First-principles data

At the PET-OMat-S (machine-learned potential) level, Mg₃SeTe₂ [Immm] shows an E_form of -0.9 eV/atom.
According to r2SCAN+rVV10, gray selenium (biaxial ε∥ = +1%, (0001) plane) has a strain-induced change in total energy of 0.171 meV/atom and a mean biaxial stress (tension positive) of 0.202 GPa.
According to PBEsol, zinc germanium nitride [R3m] (uniaxially strained by +1% along [0001]) has an atomic volume of 12 A^3/atom. Measurements on unstrained ZnGeN2 (Pna21) find a volume of 11.40 Å³/atom (diffraction).
At the PET-OMAD-S+D3(BJ) (machine-learned potential) level, O₁₂Ru₂Sr₆Zn [C2/m] shows an atomic volume of 13 A^3/atom.
At the PBE level, CSiTaW [R3m] shows an atomic volume of 14 A^3/atom.
At the PET-OMAD-S (machine-learned potential) level, N₆NbTa₅ [P-6] (under uniaxial strain of +2.4% in the [11-20] direction, other dimensions fixed) shows a strain-induced change in total energy of 9.399 meV/atom and a uniaxial stress (+ tensile, − compressive) of 11.07 GPa.
At the MACE-MPA-0 (machine-learned potential) level, Li₂NbO₆Ta [R-3] (uniaxially strained by +0.8% along [1-100]) shows an atomic volume of 11 A^3/atom.
At the LDA level, CoNiRuTa [F-43m] shows a net magnetization of 0.5 μ_B/atom.